Relaxed structures from a DFT study of BP (F-43m) with Ge on 6.25% of the B sites (2.7×10²¹ cm⁻³); periodic array of neutral dopants, at the undoped r2SCAN lattice

They can include metastable forms, forms that only their symmetry keeps from distorting, and reference structures, such as a clean host or a free molecule. Many lattices were held, and may come from another functional.

A doped cell (GeB15P16), relaxed in r2SCAN on the undoped crystal's lattice:
{"group": "I-43m", "cell": {"a": 9.072}, "sites": [["B", "6b", 0, 0, 0.5], ["B", "24g", 0.0001, 0.2539, 0.7461], ["Ge", "2a", 0, 0, 0], ["P", "8c", 0.1409, 0.1409, 0.1409], ["P", "24g", 0.123, 0.123, 0.6247]]}
